DFT results

Compound & Space group & System & Theory & Remark & Volume [Å³ per atom] & experiment \\
\hline
rhombohedral Lu8O8H7F & R3m & at 5 gigapascals & r²SCAN+SOC & - & 11 & - \\
trigonal Tl4Fe3Mn2 & P-3m1 & at 12 gigapascals & HSE06 & - & 17 & - \\
Cs3Rb2AuSbAs & R3m & - & PBEsol & - & 39 & - \\
triclinic C5H10N2NiO8 & P-1 & - & rVV10 & - & 9 & volume = 9.37 Å³/atom (200 K, diffraction) \\
monoclinic Fe2K6O5 & Cm & under uniaxial strain of +0.8% in the [001] direction & r2SCAN & - & 20 & - \\
BaInSiF & P4/nmm & - & r2SCAN & - & 24 & - \\
trigonal Sn6CuAu3Ni2 & P-31c & at 8 gigapascals & PBEsol & - & 18 & - \\
Fe3Co2Al3 & R3m & - & PBEsol & - & 11 & - \\
monoclinic ordered Pb2SnS1.5Se1.5 & Cm & biaxially strained by -1.5% in the (100) plane & HSE06 & - & 27 & - \\
orthorhombic Pt2CrW & Cmmm & - & SevenNet-l3i5 (machine-learned potential) & not the ground state & 15 & - \\
orthorhombic Ga6Mn5 & Immm & - & PBEsol & - & 13 & - \\
spinel nickel germanate & - & at 5 gigapascals & WC & - & 10 & - \\
tetragonal SnMgAg2S4 & I-42m & - & PET-OMat-S (machine-learned potential) & - & 24 & - \\
tetragonal GaCu8 & I4/mmm & - & PBEsol & - & 12 & - \\
rhombohedral YbRbSe2 & R-3m & biaxially strained by -1% in the (0001) plane & HSE06 & doubtful: two programs disagree under PBEsol & 29 & - \\
rhombohedral Pd4MgO8 & R-3m & - & MACE-MPA-0 (machine-learned potential) & - & 13 & - \\